Simulation summary

In the lab, Cu3PSe4 (Pmn21) shows a band gap of 1.35 eV (optical band gap). enargite-type Cu₃PSe₄ was studied in DFT-HSE06, where its calculated band gap equals 1.07 eV. Within DFT-HSE06, Sr₁₃Al₆Ge₈O (C2/m, monoclinic) is found to have a calculated band gap of 0.00 eV. K₂Cu₂IrO₆ (R3̄m, rhombohedral) was studied in DFT-r2SCAN, where its calculated band gap equals 0.00 eV. T′-phase Pr₂CuO₄ was studied in DFT-HSE06 (remark: 4f levels left out), where its calculated band gap equals 2.27 eV. Within DFT-HSE06, Ca₂Ni₃PdSb₄ (P4̄m2, tetragonal) is found to have a calculated band gap of 0.00 eV. Within DFT-HSE06, Ag₂PdAuCl₆ (P1, triclinic) is found to have a calculated band gap of 1.40 eV. Ag₂AuGa (Pnma, orthorhombic) was studied in DFT-r2SCAN, where its calculated band gap equals 0.00 eV. TaFe₄Cu (F4̄3m, cubic) was studied in DFT-r2SCAN, where its calculated band gap equals 0.00 eV.